Calculated properties

- MgBe4S2Se3 (Imm2), on the lattice of CdBe4S2Se3: DFT (PBEsol) ε(0) 8.3
- K2HfF4BrCl (Cm), at 1.5 GPa: DFT (r2SCAN) ε(0) 6.7
- Be4Zn4S5Se3 (P3m1, #156): DFT (PBEsol) ε(0) 8.5
- Ga3BP3Bi (Amm2, #38): DFT (r2SCAN) (remark: doubtful) ε(0) 13.8
- CaMgSi (F-43m, #216): DFT (PBEsol) (remark: doubtful) ε(0) 17.4
- Cs3TlIn2O6 (C2/m, #12): DFT (r2SCAN) ε(0) 14.4
- BaYF5 (P4/mmm, #123), (001) in-plane biaxial strain of -2.25%: r2SCAN+D3(BJ) ε(0) 10.3
- Na3TaSe4 (I-42m, #121): DFT (PBEsol) ε(0) 6.7
- zinc-blende ZnSe (F-43m, #216), uniaxial [001] strain of +1.5%: r2SCAN+D3(BJ)-ATM ε(0) 9.4; vs experiment: unstrained ZnSe (F-43m): static permittivity = 9.1 (clamped)
- Zn2SnSiO6 (R3, #146), (11-20) in-plane biaxial strain of +2.4%: DFT (r2SCAN) ε(0) 19.3
- Sr3ZnO4 (I-42m, #121): DFT (PBEsol) ε(0) 12.3
- BeHF (I2_12_12_1, #24), (100) in-plane biaxial strain of -2%: DFT (r2SCAN) ε(0) 3.6
- orthorhombic perovskite BiInO3 (Pna2_1, #33), (001) in-plane biaxial strain of +2.4%: DFT (PBEsol) ε(0) 47.2; vs experiment: BiInO3 (Pnma): static permittivity = 45 (film, impedance analyser)
- Na4GaI5 (C2/m, #12): DFT (r2SCAN) ε(0) 11.6
- BiSeO (I4/mmm, #139): DFT (PBEsol) (remark: doubtful) ε(0) 54.1
- Ag2ZnSiS2Se2 (Fmm2, #42): DFT (PBEsol) (remark: doubtful) ε(0) 10.7